Task: estimate the MACE-MPA-0 (machine-learned potential) result for ScCdGa (space group P-6m2).
Answer: average volume per atom 20.0 Å^3/atom

Task: estimate the DFT (PBEsol) result for GaAl3NAs3 (space group P3m1).
Answer: average volume per atom 19.4 Å^3/atom

Q: What does AK13 give for C2H6N10S2 (space group P-1)?
A: The orientationally averaged electronic relative permittivity εr,∞ is 3.083 and the long-wavelength index of refraction (isotropic average) is 1.756.

Task: estimate the DFT (PBEsol) result for 4H-Ag (space group P63/mmc) (-3% uniaxial strain along [0001]).
Answer: average volume per atom 16.5 Å^3/atom
In experiments on unstrained Ag (P63/mmc), the volume is 18.04 Å³/atom (diffraction).

Task: estimate the DFT (PBEsol) result for Cs2TiF2Cl4 (space group C2/m).
Answer: E_form -2.37 eV atom⁻¹

Task: estimate the DFT (PBEsol) result for YAgSe2 (space group R-3m) (keeping the ScAgSe2 lattice).
Answer: electron effective mass 0.73 m0

Task: estimate the MACE-MPA-0 (machine-learned potential) result for NbPt (space group Pm-3m) (remark: without LO-TO splitting).
Answer: maximum zone-center phonon frequency (no LO-TO splitting) 25 cm⁻¹

Task: estimate the MACE-MPA-0+D3(BJ) (machine-learned potential) result for B-Ta2O5 (space group C2/c) (+1.5% biaxial strain in the (001) plane, other dimensions held).
Answer: E_strained − E_unstrained 5.671 meV atom⁻¹ and direction-averaged in-plane stress σip (positive for tension) 4.864 GPa

Q: What does SevenNet-0 (machine-learned potential) give for V6CrRu (space group P4/mmm) (remark: without LO-TO splitting)?
A: The maximum zone-center phonon frequency (no LO-TO splitting) is 235 cm⁻¹.

Q: What does PET-MAD-S 1.6 (machine-learned potential) give for K5HCl4 (space group R-3m)?
A: The minimum optical phonon frequency ω_min at the Γ point (imaginary modes negative) is 46.31 cm⁻¹.

Task: estimate the rev-vdW-DF2 result for SnMoSe4 (space group C2/m).
Answer: N(E) within ~0.2 eV of EF 0.648 states/eV per atom

Task: estimate the PET-MAD-S 1.6+D3(BJ) (machine-learned potential) result for FeN3O3Br (space group P63mc).
Answer: average volume per atom 17.2 Å^3/atom

Task: estimate the MEAM (force field) result for Co3Ni (space group R-3m) ((0001) biaxial strain, ε = -1.5%).
Answer: E_strained − E_unstrained 6.135 meV atom⁻¹ and direction-averaged in-plane stress σip (positive for tension) -6.116 GPa

Task: estimate the DFT-LDA result for TaTiNbW4Cr (space group R-3m) (ordered, space group R-3m, 0% unlike pairs) (remark: doubtful: it includes the strain energy of another functional's geometry).
Answer: E_form 0.02 eV atom⁻¹

Task: estimate the r²SCAN+rVV10 result for HgPbS2 (space group P-4m2).
Answer: E_form -0.29 eV atom⁻¹

Task: estimate the r²SCAN+D3(BJ) result for Zn2In2S5 (space group R3m) (biaxially strained by -2.25% in the (11-20) plane, cell otherwise fixed).
Answer: calculated band gap Eg 0.66 eV
When unstrained Zn2In2S5 (IIIa, R3m) is measured, the band gap is 2.65 eV (77 K, direct, E perpendicular to c, reflection).